Simulation summary

| Compound | Symmetry | Method | V/N [A^3/atom] | measured |
|---|---|---|---|---|
| monoclinic AgCu₂F₆ | No. 12 | r2SCAN+U | 12.7 | - |
| MgZn2Ga2 | I4/mmm | r2SCAN | 17.3 | - |
| monoclinic Cs₂TlBiCl₆ | No. 14 | r2SCAN+rVV10 | 35.2 | - |
| hexagonal Mg₆AuGa₂ | No. 189 | r2SCAN | 19.6 | - |
| orthorhombic YSc₅Ga₆ | No. 71 | r2SCAN | 19.3 | - |
| hexagonal C₉H₁₄AgN₅S₃ | No. 176 | r2SCAN+rVV10 | 9.8 | - |
| CsKPdTe2 | Imm2 | r2SCAN+rVV10 | 35.3 | - |
| monoclinic CuScS₂ | No. 12 | r2SCAN | 18.2 | CuScS2 (P3m1): volume 18.40 Å³/atom (diffraction) |
| Cs3Re3S4I4 | Fm-3m | r2SCAN+rVV10 | 35.2 | volume 35.50 Å³/atom (diffraction) |
| monoclinic Ca₂Pt₂Sn₃ | No. 12 | r2SCAN | 23.1 | - |
| inverse perovskite Sc₃AlN | - | r2SCAN | 17.1 | - |
| monoclinic PrTmS₃ | No. 11 | r2SCAN | 23.0 | - |
| Ca2PtO4 | Cmmm | r2SCAN | 14.4 | - |
| monoclinic La₂RhAgIn | No. 11 | r2SCAN | 26.2 | - |
| Ca3ZnGa3 | C2/m | r2SCAN | 23.9 | - |
| ScTi2Al2 | P4/mbm | r2SCAN | 18.3 | - |